Simulation summary

alpha-Bi2Pd (C2/m), (001) surface, 11.2 Å film by DFT-PBE -> work function 4.11 eV
ordered W0.5Mo0.5Se2 (No. 2), Bi_Mo defect, substituted fraction x = 1/4 by PBE+D3(BJ) -> lattice constant a 3.370 Å, lattice constant b 5.865 Å, lattice constant c 13.06 Å, mean distance from the doped site to its 6 nearest neighbours 2.758 Å, change in volume per atom 5.067 %
PtGeO3 (No. 9) by MACE-MPA-0 (machine-learned potential) -> formation energy -0.91 eV per atom
Mn2AuAl (No. 47) by DFT-PBEsol -> lattice constant a 2.802 Å, lattice constant b 3.704 Å, lattice constant c 5.421 Å, density 9.855 g/cm³, mean distance to the nearest neighbour 2.635 Å, shortest distance between two atoms 2.586 Å
palladium selenite (No. 11), freestanding sheet, 2-layer by optB88-vdW -> ionization energy 5.30 eV
SnSSe (No. 8) by r²SCAN+D3(BJ) -> mean spacing of the layers 6.108 Å
ordered In0.25Ga0.75Sb0.75As0.25 (No. 38), neutral V_Sb defect (next to 2 Ga and 2 In), cell size N_atoms = 32 by DFT (r2SCAN) (remark: doubtful) -> net spin moment of the cell 0.111 μB, largest spin moment on one atom 0.009 μB
ordered In0.5Ga0.5Se (No. 186) by PBE+D3(BJ) -> bulk modulus 28 GPa
HfSnO4 (P21/m), (010) surface, 5.2 Å film by DFT-PBEsol -> ionization energy 6.01 eV
Mo3IrO8 (No. 148) by HSE03 -> largest spin moment on one atom 1.101 μB
2H-molybdenum ditelluride, freestanding sheet, 2-layer by DFT-PBEsol -> electron effective mass 0.54 electron masses
β-gold monoselenide by PBE+D3(BJ) -> lattice constant a 7.824 Å, lattice constant b 3.744 Å, lattice constant c 6.466 Å; vs experiment: a = 8.355, b = 3.663, c = 6.262 Å (X-ray diffraction, on the paper's own axes)